Computed values

triclinic TiSiTe₃ (space group P-1, no. 2) by r2SCAN meta-GGA → magnetization M 0.0 μ_B/atom
MgS2O6 (space group P21/c) by r2SCAN meta-GGA → heat of formation -1.8 eV/atom
monoclinic gold fluoride AuF₅ (space group C2/c, no. 15) by r2SCAN+rVV10 (remark: the magnetic order is undecided) → magnetization M 0.1 μ_B/atom
rhombohedral lithium zinc indium silicide Li₃ZnInSi₂ (space group R3m, no. 160) by r2SCAN+rVV10 → cell volume per atom 17 Å³/atom
TbPdAu6 (space group Fm-3m) by r2SCAN meta-GGA → D_calc 16.34 g/cm^3, energy relative to competing phases 128 meV atom⁻¹, density of states at the Fermi level 0.48 per eV per atom
tetragonal yttrium tantalum oxide YTaO₄ (space group I4₁/amd, no. 141) by r2SCAN meta-GGA → heat of formation -3.4 eV/atom [experiment: YTaO4 (M' monoclinic, P2/c): formation enthalpy = -2067 kJ/mol (powder, 298 K, oxide melt solution calorimetry with literature oxide enthalpies)]
KLi2BP2 (space group I4/mmm) by DFT (PBE) → D_calc 1.68 g/cm^3, energy relative to competing phases 63 meV atom⁻¹, cohesive energy of the solid 3.37 eV/atom
tetragonal NbBO₄ (space group I4₁/a, no. 88) by DD-r2SCANH with spin-orbit coupling → E_g^dir − E_g (DD-r2SCANH) 0.10 eV